Compound & Space group & System & Method & Remark & Theoretical band gap E$_g$ [eV] & experiment \\
\hline
(11$\bar{2}$0) 2H-InCuO$_2$ surface & P6$_3$/mmc, No. 194 & d$_{slab}$ = 8.4 Å & r2SCAN+D4 & - & 0.40 & - \\
BN & P-6m2 & - & HSE06@PBE & - & 5.63 & optical gap 6.04 eV (deep-UV cryogenic micro-photoluminescence of the exciton) \\
(10$\bar{1}$0) 2H-AlP surface & - & d$_{slab}$ = 16.8 Å & PBE0@PBE & - & 3.23 & bulk AlP (F-43m): band gap 2.45 eV (300 K, indirect) \\
(11$\bar{2}$0) MoTaCN surface & P3m1, No. 156 & d$_{slab}$ = 7.3 Å & DFT-PBEsol & - & 0.00 & - \\
Ga$_3$Al$_2$InN$_6$ & Cm, No. 8 & - & HSE06@PBE & - & 2.93 & - \\
Li$_3$PSe$_4$ & I$\bar{4}$2m, No. 121 & - & DFT-HSE06 & - & 2.89 & - \\
(001) NiPdGe surface & P4/nmm, No. 129 & d$_{slab}$ = 6.2 Å & DFT-r2SCAN & - & 0.00 & - \\
rhombohedral MoS$_2$ & - & free-standing 2D crystal, 1-layer-thick film & DFT (LDA) & - & 1.81 & - \\
Mn$_2$CdS$_4$ & Fd$\bar{3}$m, No. 227 & - & PW91 & not the ground state & 0.00 & - \\
Mg3CdI8 & - & sheet & DFT-PBEsol & - & 2.38 & - \\
FeCo & - & film with its surfaces parallel to the (100) planes, thickness ~8 Å, Pt replacing the outermost Fe atoms & DFT (LDA) & - & 0.00 & - \\
(110) antifluorite Be$_2$B surface & - & d$_{slab}$ = 9.7 Å & DFT-r2SCAN & - & 0.00 & - \\
Ni$_2$Fe$_3$ & - & film with its surfaces parallel to the (001) planes, approximately 13 Å in thickness, {100}-oriented in the parent tetragonal frame, cobalt in place of the outermost nickel & r2SCAN+rVV10 & - & 0.00 & - \\
ZrHf$_4$Se$_{10}$ & C2/m, No. 12 & free-standing 2D crystal, 2 layers thick & vdW-DF-C09 & - & 0.54 & - \\
NaAgTaSbO6 & R3 & - & DFT-HSE06 & - & 3.51 & - \\
(110) B2 CoHf surface & Pm$\bar{3}$m, No. 221 & d$_{slab}$ = 6.7 Å & DFT-PBE & - & 0.00 & - \\
Si2SnGe & P-4m2 & - & HSE06@PBE & - & 0.67 & - \\
wakefieldite (VYO$_4$) & - & - & WC & - & 2.86 & band gap 3.5 eV \\
Re3Ni & P63/mmc & - & DFT-PBE & - & 0.00 & - \\
SnSi$_2$ & I$\bar{4}$m2, No. 119 & - & HSE06@PBE & - & 0.81 & - \\
BeBrCl & Ima2, No. 46 & - & DFT-HSE06 & - & 6.98 & - \\
(100) Mo$_3$W$_2$ surface & C2/m, No. 12 & d$_{slab}$ = 6.5 Å & WC & - & 0.00 & - \\
Pb$_3$La$_4$ & I$\bar{4}$3d, No. 220 & - & SCAN & - & 0.00 & - \\
(010) ZrSiN$_2$F$_2$ surface & Fdd2, No. 43 & d$_{slab}$ = 4.9 Å & DFT-PBEsol & - & 2.55 & - \\
NbScBa$_2$O$_6$ & P4/mmm, No. 123 & - & PBEsol0 & - & 2.53 & - \\
ilmenite-type SnMgO$_3$ & - & - & DFT (LDA) & - & 2.89 & SnMgO3 (phase not stated): optical gap 3.38 eV (film, direct allowed, spray-deposited from 1:1 Mg:Sn solution, annealed at 500 C, Tauc plot) \\
In$_{4}$AlGaPAs$_{5}$ & Cm & - & DFT-HSE06 & - & 0.97 & - \\
LuYO$_3$ & P6$_3$/mmc, No. 194 & - & HSE06@PBE & - & 5.09 & - \\
Si2N2O & Cmc21 & (010) surface, 5.5 Å film & RPBE & - & 2.77 & - \\
Li4Br3Cl & Pm-3m & - & GW (G₀W₀@PBE) & - & 7.43 & - \\
CoNi2Si6 & P-3m1 & (10-10) surface, 13.2 Å film & DFT-PBE & - & 0.00 & - \\
Ti$_2$AsPCl$_2$ & Pm, No. 6 & - & DFT (LDA) & - & 0.57 & - \\